DFT results

Calculations on W₂Mo₂S₃Se₅ in P3m1 (at 4 GPa) with PBE+D3(BJ) yield a lattice constant a of 3.191 angstrom, a cell parameter along the c axis of 24.13 angstrom, a theoretical density of 8.201 g/cm^3, an average nearest-neighbor distance ⟨dNN⟩ of 2.454 angstrom, a shortest W–neighbor distance in the first coordination shell of 2.401 angstrom and a maximum first-shell bond length around tungsten of 2.521 angstrom.
Calculations on ordered FeSn₀.₂₅Si₀.₇₅ in R3 (-0.5% uniaxial strain along [0001]) with PBE yield a lattice constant a of 6.489 angstrom, a cell parameter along the c axis of 8.215 angstrom, a theoretical density of 7.090 g/cm^3, an average nearest-neighbor distance ⟨dNN⟩ of 2.344 angstrom, a shortest Sn–neighbor distance in the first coordination shell of 2.512 angstrom and a maximum first-shell bond length around tin of 2.901 angstrom.
As measured, unstrained ScPb2NbO6 (alloy, Pm-3m) has a band gap of 3.2 eV (optical absorption edge). Calculations on ScPb₂NbO₆ in Amm2 (+1% biaxial strain in the (100) plane) with LDA yield a calculated bandgap of 2.76 eV.
With PW91, we obtain for Ge₅Si₉ in Cm an effective mass of electrons of 0.25 mₑ.
Calculations on GaAlBSb3 in Cm with rev-vdW-DF2 yield a formation energy of 0.27 eV/atom.
Calculations on TiSi2O6 in C2 (at 7.5 GPa) with PBE yield a cell volume per atom of 12.3 Å³ per atom.
Calculations on Ca2CoReO6 in I4/m with SevenNet-0 (machine-learned potential) yield a lowest optical phonon frequency at Γ (imaginary shown as negative) of -139.4 cm-1.
With PET-MAD-S 1.6 (machine-learned potential), we obtain for SrHfP6 in Cm a formation energy of -0.50 eV/atom.
Calculations on HfGeSi₂O₈ in Pmmm with SevenNet-0 (machine-learned potential) yield a lowest optical phonon frequency at Γ (imaginary shown as negative) of -88.22 cm-1.
Calculations on a 2D sheet of Ga₂SSeTe with r2SCAN yield a near-Fermi-level density of states (DOS, window half-width ≈ 0.2 eV) of 0.229 states/eV per atom.
In experiments on HfO2 (P21/c), the volume is 11.53 Å³/atom (diffraction). Calculations on HfO2 in Pca21 with LDA yield a cell volume per atom of 10.7 Å³ per atom.
Calculations on K₃Cl₂Br in P6̄m2 (on the lattice of Rb3Cl2Br) with PBE yield an average nearest-neighbor distance ⟨dNN⟩ of 3.388 angstrom and a mean K-site bond distance (CN = 6) of 3.408 angstrom.